{"formula": "VPt5", "sg": "P4/mmm", "xc": "optB86b-vdW", "remark": "doubtful: it includes the strain energy of another functional's geometry", "formation energy [eV per atom]": -0.27}
{"formula": "trigonal SnMo2S5Te", "sg": "P3m1", "xc": "rev-vdW-DF2", "formation energy [eV per atom]": -0.55}
{"formula": "Sc2SbTe", "sg": "R-3m", "xc": "GAM", "lowest optical phonon at the zone centre (negative if imaginary) [cm⁻¹]": 98.63}
{"formula": "tetragonal LaCuSb2O7Cl", "sg": "P4/mmm", "xc": "WC", "spin polarisation near the Fermi level [%]": -24.77, "largest spin moment on one atom [μB]": 0.513}
{"formula": "rhombohedral LaYScAlO6", "sg": "R3", "case": "-0.5% uniaxial strain parallel to [11-20]", "xc": "r2SCAN", "lattice constant c [Å]": 13.64, "density [g/cm³]": 5.305, "mean distance to the nearest neighbour [Å]": 2.020, "shortest distance from La to its first shell of neighbours [Å]": 2.307, "longest distance from La to its first shell of neighbours [Å]": 2.314, "mean transverse strain [%]": 0.148}
{"formula": "monoclinic Ga3Al5PAs7", "sg": "Pm", "xc": "PBEsol", "hole mass (harmonic mean over directions) [m_e]": 0.198}
{"formula": "orthorhombic WV2C", "sg": "Cmcm", "xc": "r2SCAN+rVV10", "density of states within about 0.2 eV of the Fermi level [states/eV per atom]": 0.451}
{"formula": "gamma-MnO2", "sg": "C2/m", "xc": "PBEsol+SOC", "remark": "not the ground state", "largest spin moment on one atom [μB]": 2.744, "largest orbital moment on one atom, in size [μB]": 0.019, "experimental value": "MnO2 (rutile, P42/mnm): ordered moment = 2.34 μB (for Mn, neutron scattering)"}
{"formula": "monoclinic C", "sg": "C2/m", "xc": "HSE06", "calculated smallest direct gap [eV]": 5.935, "experimental value": "C (diamond): smallest direct gap = 7.3 eV (E0' transition)"}
{"formula": "tetragonal RuAl2", "sg": "I4/mmm", "case": "biaxial ε∥ = +1.5%, (100) plane", "xc": "AM05", "calculated band gap [eV]": 0.00, "experimental value": "unstrained RuAl2 (Fddd): band gap = 0.3 eV (polycrystal, 95% dense, Arrhenius fit of resistivity above 500 K)"}
{"formula": "tetragonal Sc5P4S", "sg": "I4/mmm", "case": "6 GPa", "xc": "r2SCAN+rVV10", "density of states within about 0.2 eV of the Fermi level [states/eV per atom]": 0.183}
{"formula": "cubic CaLa2O4", "sg": "Fd-3m", "xc": "HSE06", "calculated band gap [eV]": 5.32}